| Formula | Space group | Case | Functional | Remark | Result | experimental value |
|---|---|---|---|---|---|---|
| SnGeS2 | R-3m | - | MACE-MPA-0 (machine-learned potential) | without LO-TO splitting | highest Γ-point phonon frequency 235 cm^-1 | - |
| RbLiTa₂O₆ | #225 | at 10 gigapascals | AM05 | doubtful | harmonic mean of the directional hole effective masses 1.438 m_0 | - |
| In₄As₃P | #215 | - | SCAN | without LO-TO splitting | highest Γ-point phonon frequency 295 cm^-1 | - |
| In₂VPO₈ | #38 | ε_biax = +2.4% in the (001) plane | HSEsol | - | computed minimum direct band gap 4.505 eV | - |
| InSbSeTe₂ | #160 | ε_biax = -4.5% in the (0001) plane | PBE+D3(BJ) | - | lattice constant a 3.998 Å; lattice constant c 30.10 Å; ρ 6.823 g/cm^3; mean distance to the closest neighbouring atom 2.891 Å; shortest In–X distance (X in the first shell) 2.846 Å; maximum distance from In to its first-shell neighbors 2.885 Å | - |
| CdSn₂ZnO₄ | #99 | - | HSE06@PBE | - | computed electronic band gap 1.50 eV | - |
| SnSi3C4 | P-43m | -3.6% uniaxial strain along [111], other dimensions held | HSE06@PBE | - | computed electronic band gap 2.31 eV | - |
| GaAlN₂ | #156 | ε_biax = -2% in the (0001) plane | PET-OMat-S (machine-learned potential) | - | V/N 10.8 Å³ per atom | - |
| WSbO₅ | #62 | - | PBE | - | N(E) within ~0.4 eV of E_F 0.239 states/eV per atom | - |
| InGaN₂ | #156 | - | PBE | - | computed minimum direct band gap 0.200 eV | In0.5Ga0.5N (alloy, wurtzite, P63mc): band gap 1.75 eV (film, 295 K, optical absorption) |
| MgCd₂S₃ | #119 | - | LDA | - | computed electronic band gap 1.60 eV | - |
| TaNbO₅ | #6 | -1% [001] uniaxial strain | PBEsol | - | total energy per atom referenced to zero strain 0.596 meV/atom; uniaxial tensile stress (negative in compression) -1.162 GPa | - |
| AgGeF₆ | #2 | - | PBE | - | ρ 4.224 g/cm^3; mean distance to the closest neighbouring atom 1.872 Å; lattice constant a 5.094 Å; unit-cell edge length b 5.382 Å; lattice constant c 5.500 Å; average distance from the Ge site to its 6 nearest neighbors 1.841 Å | - |
| GeSi7 | Amm2 | - | LAK | - | computed minimum direct band gap 1.249 eV | - |
| Hf2NbTiO8 | P-4m2 | - | r2SCAN+rVV10 | doubtful | N(E) within ~0.4 eV of E_F 0.288 states/eV per atom; electron spin polarization in an energy window around E_F 36.05 % | - |
| Ba₃ZrRu₂O₉ | #123 | - | MACE-MPA-0 (machine-learned potential) | - | Voigt–Reuss–Hill shear modulus 71.39 GPa; Hill Young's modulus E_H 185.8 GPa; elastic stiffness constant C11 243.2 GPa; elastic stiffness constant C12 103.7 GPa; elastic stiffness constant C13 113.9 GPa; elastic stiffness constant C33 257.1 GPa | - |
| MgZnO₂ | #123 | -1.6% [110] uniaxial strain | vdW-DF-cx | - | total energy per atom referenced to zero strain 1.727 meV/atom; uniaxial tensile stress (negative in compression) -3.624 GPa | - |
| Pb₃Si₃N₈ | #5 | - | PBEsol | - | V/N 12.9 Å³ per atom | - |
| Ag₃Cu₃Sn₂ | #6 | ε_biax = -1% in the (001) plane | PBEsol | - | maximum distance from Cu to its first-shell neighbors 3.005 Å; ε_⊥ (normal to the (001) plane) 1.390 % | - |
| LaHg₂ | #191 | - | PBEsol | - | N(E) within ~0.2 eV of E_F 0.670 states/eV per atom; mean magnitude of the group velocity on the Fermi surface 5.591 10⁵ m/s | - |
| Ga3AlAs4 | P3m1 | +2.4% uniaxial strain along [0001] | GFN1-xTB (tight binding) | - | frequency of the lowest Γ-point optical mode (negative values denote imaginary frequencies) 40.20 cm^-1 | - |
| LaVSe₂Te₂ | #187 | - | r2SCAN | doubtful: it includes the strain energy of another functional's geometry | heat of formation -0.89 eV atom⁻¹ | - |
| ZrReS₂Te₂ | #187 | at 1.5 gigapascals | LDA | - | computed electronic band gap 0.00 eV | - |
| Ta₂Si | #140 | - | LDA | - | N(E) within ~0.2 eV of E_F 0.582 states/eV per atom | - |
| TiTaAg2 | P2/m | - | PBEsol | - | N(E) within ~0.2 eV of E_F 0.834 states/eV per atom; mean magnitude of the group velocity on the Fermi surface 3.844 10⁵ m/s | - |
| InAl2Sb3 | P3m1 | +1% uniaxial strain along [1-100] | PBE | - | V/N 32.4 Å³ per atom | - |
| Sn2SeTe3 | Imm2 | - | PBE | - | N(E) within ~0.4 eV of E_F 0.299 states/eV per atom | - |
| SnGeS₄ | #10 | sheared by +4.5% between the [010] and [001] axes | PBE+D3(BJ) | - | total energy per atom referenced to zero strain 6.837 meV/atom; τ_shear 2.325 GPa | - |
| Mg2ZnO3 | P-3m1 | +3% biaxial strain in the (0001) plane | LDA | - | m_e* 0.31 m_0 | - |
| In₂AlSb₃ | #156 | - | GW (G₀W₀@PBE) | - | computed electronic band gap 0.74 eV | - |
| AuIn₂Sb₂ | #15 | - | PET-OMat-S (machine-learned potential) | - | Voigt–Reuss–Hill shear modulus 17.58 GPa; Hill Young's modulus E_H 47.90 GPa | - |
| TiMo7 | P2/m | +1.8% shear strain between [100] and [010] | PBE | - | computed electronic band gap 0.00 eV | - |